DFT results

1. CsCl-type TlBr (Pm-3m): BEEF-vdW volume 34.8 Å³/atom; vs expt.: volume 31.52 Å³/atom (diffraction)
2. orthorhombic yttrium orthoaluminate: B3LYP calculated E_g (direct) 7.75 eV
3. AlB2-type titanium diboride (P6/mmm): r2SCAN+D4 c33 476 GPa, c44 275 GPa, c66 312 GPa; vs expt.: C33 440 GPa (single crystal), C44 260 GPa (single crystal, dynamic resonance), C66 302.7 GPa (resonant ultrasound spectroscopy)
4. perovskite potassium magnesium fluoride (Pm-3m): AM05 c33 126 GPa, c44 44.2 GPa, c66 44.2 GPa; vs expt.: C44 49.83 GPa
5. vanadyl molybdate (VMoO5) (P4/n): r2SCANh calculated E_g (direct) 2.59 eV; vs expt.: band gap 1.6 eV (photoacoustic spectroscopy)
6. Nb2AlC MAX phase: DFT-HSE06 orientation-averaged shear modulus G 124 GPa, isotropic modulus of elasticity E 304 GPa, ν (polycrystalline) 0.225, c11 330 GPa, c12 98.7 GPa, c13 121 GPa; vs expt.: shear modulus 117 GPa, Young's modulus 286 GPa, Poisson's ratio 0.21 (polycrystal, ultrasonic speeds of sound)
7. Cs2HgCl4 (Pnma): BLYP calculated bandgap energy 2.85 eV
8. half-Heusler LiCdP (F-43m): DFT-PBE volume 19.1 Å³/atom
9. perovskite KCuF3 (I4/mcm): revPBE enthalpy of formation -2.00 eV atom⁻¹
10. cotunnite-type lead bromide (Pnma): vdW-DF3-opt2 calculated bandgap energy 3.01 eV; vs expt.: band gap 4.23 eV (from exciton spectrum)
11. Cu2CdSiS4 (Pmn2_1): vdW-DF2 enthalpy of formation -0.57 eV atom⁻¹
12. barium zirconium sulfide (Ba2ZrS4) (I4/mmm): DFT-r2SCAN enthalpy of formation -2.22 eV atom⁻¹